First-principles data

According to DFT (PBE), rhombohedral CrTiN2 (No. 166) has a V/N of 9.2 Å3/atom. When SnS (Pnma) is measured, the cohesive energy is 682 kJ/mol (heats of formation). When SnS (herzenbergite, Pnma) is measured, the density is 5.16 g/cm³ (measured specific gravity). According to r²SCAN+rVV10, orthorhombic tin monosulfide (No. 40) has a density ρ of 5.13 g cm⁻³, a ΔE vs. competing phases of 19 meV atom⁻¹ and an energy of cohesion of 3.77 eV atom⁻¹. At the DFT (PBEsol) level, orthorhombic LaMgZn2 (No. 63) shows a V/N of 21.9 Å3/atom. At the r²SCAN+rVV10 level, cubic TlYbF3 (No. 221) (remark: the magnetic order is undecided) shows a total magnetic moment per atom of 0.06 Bohr magnetons per atom. According to HSE06 hybrid DFT, tetragonal SrBe2WO6 (No. 88) has a theoretical band gap of 4.81 eV. Experimentally, BaO (Fm-3m) has a band gap of 4.2 eV (single crystal). According to r2SCAN meta-GGA, tetragonal barium oxide (No. 129) has a theoretical band gap of 4.12 eV. According to r²SCAN+rVV10, Rb2MgBr2Cl2 (I4/mmm) has a ΔE_f of -2.13 eV atom⁻¹. According to DFT (PBE), Hf2GeO6 (C2/c) has a total magnetic moment per atom of 0.00 Bohr magnetons per atom. According to HSE06 hybrid DFT, tetragonal BaGe2As2 (No. 105) has a theoretical minimum direct band gap of 0.89 eV. In the lab, HfO2 (monoclinic, P21/c) shows a band gap of 5.31 eV (powder, 300 K, diffuse reflectance). According to HSE06 hybrid DFT, tetragonal hafnia (No. 84) has a theoretical band gap of 6.34 eV. According to r2SCAN meta-GGA, orthorhombic BaPd5Pb3 (No. 63) has a V/N of 23.0 Å3/atom. At the r²SCAN+rVV10 level, trigonal La2CBr2 (No. 164) shows a V/N of 28.2 Å3/atom. At the HSE06 hybrid DFT level, rhombohedral Lu9Al7O24 (No. 167) shows a ΔE_f of -3.42 eV atom⁻¹. According to r²SCAN+rVV10, SrLaTaO5 (C2) has a ΔE_f of -3.50 eV atom⁻¹. When K3PS4 (Pnma) is measured, the volume is 26.93 Å³/atom (diffraction). At the r2SCAN meta-GGA level, cubic potassium tetrathiophosphate (No. 217) shows a V/N of 27.6 Å3/atom. At the r2SCAN meta-GGA level, Li2LuScO4 (P2/c) shows a ΔE_f of -3.20 eV atom⁻¹. According to r2SCAN meta-GGA, orthorhombic K2SiP2 (No. 72) has a bulk modulus B_0 of 27 GPa. At the r2SCAN meta-GGA level, hexagonal ZrNbB4 (No. 191) shows a density ρ of 6.47 g cm⁻³, a ΔE vs. competing phases of -2 meV atom⁻¹, an energy of cohesion of 7.06 eV atom⁻¹ and a density of states at the Fermi level of 0.23 per eV per atom. At the HSE06 hybrid DFT level, rhombohedral Tl3NbO4 (No. 160) shows a theoretical minimum direct band gap of 3.51 eV. At the r2SCAN meta-GGA level, triclinic Cr2F7 (No. 2) shows a splitting between majority- and minority-spin CBMs of 0.00 eV. At the r²SCAN+U level, BaFeAlO4 (Pm) shows a V/N of 15.6 Å3/atom. According to r2SCAN meta-GGA, tetragonal Ba2CuTcO6 (No. 139) has a V/N of 13.2 Å3/atom. At the r²SCAN+rVV10 level, monoclinic Rb3As7 (No. 11) shows a theoretical band gap of 1.65 eV. At the HSE06 hybrid DFT level, perovskite potassium magnesium hydride shows a theoretical minimum direct band gap of 5.82 eV and a density ρ of 1.72 g cm⁻³.